First-principles data

cubic AsB in F-43m, no. 216
functional: PBE+D3
calculated energy gap: 1.18 eV
expt.: band gap = 1.83 eV (zincblende, single crystal, UV-Vis transmission)

zinc blende SeZn in F-43m, no. 216, +1% isotropic strain within the (111) plane
functional: PET-OMat-S+D3(BJ) (machine-learned potential)
lowest q = 0 optical phonon frequency ν_opt (minus sign if imaginary): 203.2 cm-1

AlB2N3 in I-4m2, no. 119
functional: PW91
atomic volume: 7.4 Å3/atom

O6PbTa2 in P-31m, no. 162
functional: DFT (LDA)
remark: without LO-TO splitting
ω_max(Γ): 767 cm-1

cristobalite-type BO4P
functional: optB88-vdW
atomic volume: 10.4 Å3/atom
expt.: volume = 10.38 Å³/atom (diffraction)

YNi2B2C in I4/mmm, -2% biaxial strain in the (001) plane
functional: DFT-r2SCAN
atomic volume: 10.5 Å3/atom

NaS2Sc in R-3m, no. 166
functional: DFT (LDA)
calculated minimum direct band gap: 2.310 eV

RhRuTaTi in P4mm, no. 99
functional: PET-OMat-S (machine-learned potential)
bulk modulus: 215 GPa